monoclinic Hf2ZrVMn2Si4 [Cm] by hybrid DFT (HSE06) → average volume per atom 15.1 Å³ per atom
monoclinic Li2GeSe3 [Cm] by DFT-PBEsol (remark: doubtful: differences from other cells or methods may come from unequal k-meshes, smearings or other settings) → Voigt–Reuss–Hill shear modulus 6.65 GPa, VRH Young's modulus 18.16 GPa
monoclinic ZrO2, +4.5% shear deformation between [010] and [100] by PET-MAD-S 1.6 (machine-learned potential) → ΔE vs. the undeformed cell 9.127 meV per atom, τ_shear 5.505 GPa
rhombohedral Cd4Hg3S6Se [R3m] by Stillinger-Weber (force field) → frequency of the lowest Γ-point optical mode (negative values denote imaginary frequencies) 28.35 cm⁻¹
trigonal BeZn2Se2Te [P3m1] by PBEsol+SOC → theoretical band gap Eg 1.09 eV
orthorhombic TaNbB3 [Amm2], +0.5% uniaxial deformation along [010] by TM → D(E) averaged from about 0.2 eV below to about 0.2 eV above EF 0.265 states/eV per atom
CdMnSi [P4/nmm], on the lattice of MgMnSi by DFT (r2SCAN) → transverse acoustic velocity vT in polycrystalline form 2.505 km s⁻¹, Debye temperature from elastic wave velocities 329.1 K
orthorhombic Hf2TaC2N [Imm2] by PET-MAD-S 1.6 (machine-learned potential) → formation energy per atom -1.27 eV/atom
SrAg2SeTe [P3m1], -3% biaxial strain in the (10-10) plane by DD-PBE0 → theoretical direct band gap 1.063 eV
tetragonal La3O4At [P4/mmm] by PET-MAD-S 1.6 (machine-learned potential) → average volume per atom 21.3 Å³ per atom
tetragonal CsCuO [I4/mmm] by DFT-PBEsol → compression modulus 27 GPa
cubic InTe [Fm-3m] by DFT-PBEsol → reflectivity R(λ = 589 nm) 54.47 %, real refractive index (589 nm) 4.752, absorption index k at 589 nm 2.944, real refractive index (193 nm) 1.205, absorption index k at 193 nm 2.225
Mo2VSi2 [P4/mbm] by LDA (VWN) → D(E) averaged from about 0.2 eV below to about 0.2 eV above EF 0.855 states/eV per atom
monoclinic VO2 [C2/m] by DFT (r2SCAN) → ⟨d⟩ from the V site to its 6 NNs 1.924 Å
Kr [Fm-3m], at 1 GPa by PET-OMat-S+D3(BJ) (machine-learned potential) → average volume per atom 41.8 Å³ per atom
cubic Co11Si5 [Pm-3m] by DFT (LDA) → D(E) averaged from about 0.4 eV below to about 0.4 eV above EF 1.289 states/eV per atom, spin polarization near the Fermi level -56.62 %, maximum local spin moment 1.240 μ_B
cubic Ca3HgO [Pm-3m] by hybrid DFT (HSE06) → theoretical band gap Eg 0.00 eV
Pt3Si [C2/m], -2% biaxial strain in the (100) plane by DFT (r2SCAN) → D(E) averaged from about 0.2 eV below to about 0.2 eV above EF 0.213 states/eV per atom, ΔE vs. the undeformed cell 11.40 meV per atom, mean in-plane normal stress in the tension-positive convention -6.017 GPa
rhombohedral PtZr3S6Se2 [R-3m] by DFT-PBEsol (remark: without LO-TO splitting) → maximum zone-center phonon frequency (no LO-TO splitting) 311 cm⁻¹
orthorhombic NbMo3 [Immm] by DFT-PBEsol → theoretical band gap Eg 0.00 eV
trigonal U3O8 [P-31m], +1.8% shear deformation between [1-100] and [11-20] by DFT-PBEsol (remark: doubtful) → theoretical band gap Eg 0.00 eV; vs expt.: U3O8 (Amm2): band gap 1.89 eV (film, UV-vis spectroscopy)
CaCd2AsSb [P3m1] by PET-OMat-S (machine-learned potential) → frequency of the lowest Γ-point optical mode (negative values denote imaginary frequencies) 53.32 cm⁻¹
Nb5Ge3 [I4/mcm], +1% biaxial strain in the (100) plane, other dimensions held by DFT (r2SCAN) → D(E) averaged from about 0.4 eV below to about 0.4 eV above EF 0.424 states/eV per atom, ΔE vs. the undeformed cell 4.749 meV per atom, mean in-plane normal stress in the tension-positive convention 4.399 GPa
orthorhombic Ni3Fe [Pmmn], biaxial ε∥ = -2%, (001) plane by DFT-PBEsol (remark: doubtful: the average over energy may be far from the value at the Fermi level itself, and can even change the other way) → D(E) averaged from about 0.2 eV below to about 0.2 eV above EF 0.814 states/eV per atom
cubic ScRuCuSn [F-43m] by PET-OMat-S (machine-learned potential) → frequency of the lowest Γ-point optical mode (negative values denote imaginary frequencies) 104.6 cm⁻¹
SiGe [P-3m1] by hybrid DFT (HSE06) → theoretical direct band gap 1.466 eV
triclinic Sr4Ca4Mg3Ag [P1] by DFT (r2SCAN) → D(E) averaged from about 0.4 eV below to about 0.4 eV above EF 0.980 states/eV per atom
cubic Fe3Al [Fm-3m], biaxial ε∥ = -1%, (111) plane by DFT-PBEsol → average volume per atom 11.2 Å³ per atom
ZnPbP2 [Aem2] by DFT (r2SCAN) → theoretical density 5.809 g/cm3, avg. NN distance rNN 2.429 Å, lattice parameter a 8.141 Å, cell length b 8.145 Å, c 11.54 Å, ⟨d⟩ from the Pb site to its 4 NNs 2.621 Å
tetragonal Zr5Mo2 [I4/mmm] by DFT (r2SCAN) → theoretical density 7.370 g/cm3, avg. NN distance rNN 2.971 Å, lattice parameter a 3.221 Å, c 28.15 Å, mean first-shell distance ⟨R⟩ for the Zr site 3.210 Å
InAl6P7 [R3m], +1% uniaxial strain along [11-20] by hybrid DFT (HSE06) → average volume per atom 21.3 Å³ per atom
orthorhombic V5Pb [Cmmm] by DFT (r2SCAN) → Debye temperature from elastic wave velocities 394.9 K